compound & space group & case & experiment & functional & remark & theoretical band-gap energy [eV] \\
\hline
Li2SrI4 & C2/m & on the lattice of Li2CaI4 & - & evGW0@r2SCAN & - & 6.5 \\
PtSeO4 & I-4 & on the lattice of PtSO4 & - & DFT-HSE06 & - & 2.9 \\
TaNb2VN4 & Pmm2 & - & - & DFT-r2SCAN & - & 0.0 \\
trigonal HfRuI6 & #162 & under biaxial strain of -0.75% in the (0001) plane & - & rVV10 & - & 1.0 \\
Ir2CuAgAl4 & C222 & - & - & DFT (LDA) & - & 0.0 \\
Cu4Zn2Si2Se5S3 & P1 & +4.5% shear strain between [001] and [100] & - & DFT-HSE06 & - & 2.1 \\
cubic Li2MgGa & #225 & - & - & DFT-HSE06 & - & 0.0 \\
hexagonal LiBaSb & #187 & - & - & DFT-PBEsol & - & 0.6 \\
tetragonal Rh2PdZn3 & #123 & biaxially strained by +1% in the (100) plane, cell otherwise fixed & - & DFT-HSE06 & - & 0.0 \\
tetragonal Sr2ScO3Cl & #129 & -1.5% [110] uniaxial strain & - & DFT-HSE06 & - & 5.5 \\
cubic Cs2CaMgF6 & #225 & - & - & PBE0-1/3 & - & 11.1 \\
tetragonal NbCd2Ag & #123 & - & - & DFT-PBEsol & - & 0.0 \\
Cu2HgGeS2Te2 & Fmm2 & on the lattice of Cu2HgSnS2Te2 & - & DFT-r2SCAN & - & 0.0 \\
LaF2Cl & R-3m & - & - & DD-RSH-CAM & - & 9.4 \\
tetragonal ZnV2Ga4 & #139 & - & - & DFT-r2SCAN & - & 0.0 \\
ilmenite-type MgGeO3 & #148 & - & MgGeO3 (Pbca): optical gap = 5.68 eV (polycrystal, 295 K, diffuse reflectance) & HSE06@PBE & - & 5.7 \\
cubic Co3PtN & #221 & under biaxial strain of +2% in the (001) plane & - & vdW-DF-cx & - & 0.0 \\
tetragonal MgAu5As & #123 & at the lattice parameters of MgPt5As & - & DFT-r2SCAN & - & 0.0 \\
tetragonal SrLaRh2N2 & #115 & - & - & DFT-HSE06 & - & 0.0 \\
trigonal LaCaSi4 & #164 & at the lattice parameters of SrCaSi4 & - & DFT-HSE06 & - & 0.0 \\
orthorhombic CN & #58 & biaxially strained by +2.4% in the (010) plane, cell otherwise fixed & - & DFT-r2SCAN & doubtful: the cell may not be fully relaxed & 3.9 \\
monoclinic CaAsH & #11 & at the lattice parameters of SrAsH & - & GW (G0W0@r2SCAN) & - & 2.2 \\
trigonal Ba3OS2 & #164 & - & - & WC & - & 2.0 \\
B3 MgSe & - & under 1 GPa & MgSe (zinc blende, F-43m) at ambient pressure: band gap = 4.05 eV (300 K) & DFT-r2SCAN & - & 3.4 \\
Pb2AlTaO6 & Fm-3m & on the lattice of Ba2AlTaO6 & - & DFT (LDA) & - & 2.6 \\
hexagonal K2SeS & #186 & biaxially strained by +4.5% in the (0001) plane, cell otherwise fixed & - & DFT-HSE06 & - & 2.2 \\
monoclinic RbScZnBr4Cl2 & #5 & - & - & B1WC & - & 4.3 \\
orthorhombic Ga3AlP2As2 & #25 & - & - & r2SCAN+D3(BJ) & - & 1.5 \\
orthorhombic Ca2Ga3 & #71 & - & - & SOGGA & - & 0.0 \\
trigonal MgCd2S2Te & #156 & under biaxial strain of +3% in the (0001) plane & - & DSH & - & 1.6 \\
B2 FeSi & - & - & FeSi (ε, B20, P213): band gap = 0.06 eV & MS0 & - & 0.0 \\
orthorhombic Mo2Pd5Ir & #38 & - & - & AM05 & - & 0.0 \\